Task: estimate the r²SCAN result for trigonal CaZn₅As₄ (space group P3̄m1, trigonal).
Answer: volume 19.6 Å³ per atom

Task: estimate the EAM (force field) result for monoclinic Mg₃Pd₆Ag₂Au (space group C2/m, monoclinic) (+0.8% equibiaxial strain in (001)) (remark: doubtful: it relaxed to a cell whose proportions differ from the given one's by over 8%).
Answer: volume 16.8 Å³ per atom

Q: What does HSE06 give for Hg6S2Te3Se (space group P1)?
A: The volume is 31.0 Å³ per atom.

Q: What does LDA give for monoclinic Cs₂Na₃LiAsP (space group Pm, monoclinic)?
A: The volume is 28.7 Å³ per atom.

Task: estimate the PET-OMat-S (machine-learned potential) result for Na6Ga2As3P (space group Cm).
Answer: volume 24.9 Å³ per atom

Task: estimate the PET-OMat-S (machine-learned potential) result for rhombohedral HgZn₃S₄ (space group R3m, rhombohedral).
Answer: volume 21.7 Å³ per atom

Task: estimate the r²SCAN result for trigonal Pb₅S₄Te (space group P3m1, trigonal).
Answer: volume 35.5 Å³ per atom

Task: estimate the BEEF-vdW result for rhombohedral Hg₄Cd₃Se₂Te₅ (space group R3m, rhombohedral).
Answer: volume 36.0 Å³ per atom

Task: estimate the PBEsol result for 2H-GaCuO₂.
Answer: volume 10.9 Å³ per atom
In the lab, GaCuO2 (R-3m) shows a volume of 11.32 Å³/atom (diffraction).

Q: What does optB88-vdW give for Cs2Rb2OBr2 (space group I4/mmm)?
A: The volume is 36.8 Å³ per atom.

Task: estimate the r²SCAN result for monoclinic HfVSi₂O₇ (space group C2, monoclinic).
Answer: volume 11.6 Å³ per atom

Q: What does PET-MAD-S 1.6 (machine-learned potential) give for tetragonal LaInAl₃ (space group I4mm, tetragonal)?
A: The volume is 22.3 Å³ per atom.

Q: What does PBEsol give for monoclinic Ba₂V₃O₉ (space group P2₁, monoclinic) (-0.5% equibiaxial strain in (001))?
A: The volume is 14.5 Å³ per atom.
In the lab, unstrained Ba2V3O9 (P21) shows a volume of 14.70 Å³/atom (diffraction).

Task: estimate the HISS result for tetragonal LiZn₂GaMg (space group I4̄m2, tetragonal).
Answer: volume 19.2 Å³ per atom

Q: What does PET-OMat-S (machine-learned potential) give for monoclinic K₂Y₂Se₃S (space group Cm, monoclinic)?
A: The volume is 29.1 Å³ per atom.

Task: estimate the PET-MAD-S 1.6 (machine-learned potential) result for monoclinic In₂Sn₂IBr₅ (space group Cm, monoclinic).
Answer: volume 37.4 Å³ per atom